Simulation summary

PBE0@PBE run on Pb3ZrO5 (space group I4/mcm) finished: calculated bandgap = 3.25 eV
RPBE run on YInSc₂Al₂N₆ (space group C2, #5), +0.8% strain applied along the [010] axis finished: calculated bandgap = 1.59 eV
rev-vdW-DF2 run on NbW₃S₂Se₆ (space group P3m1, #156), +1.2% equibiaxial strain in (0001) finished: calculated bandgap = 0.00 eV
LAK run on MgSnO₂ (magnesium tin oxide) (space group P2₁/m, #11), +1% strain applied along the [010] axis finished: calculated bandgap = 2.52 eV
WC run on WCrB₈ (tungsten chromium boride) (space group C2/m, #12), +2.4% biaxial (010) strain at constant perpendicular cell length finished: calculated bandgap = 0.00 eV
r2SCAN+rVV10 run on pyrite IrTe₂ finished: calculated bandgap = 0.00 eV [measured: IrTe2 (C2/m): band gap = 0 eV (a metal, no gap)]
HSE06@PBE run on Mg2PbZrO6 (space group Fm-3m) finished: calculated bandgap = 2.17 eV
GLLB-SC run on HfPtS₄ (hafnium platinum sulfide) (space group P2/m, #10), +1.6% equibiaxial strain in (001) finished: calculated bandgap = 1.08 eV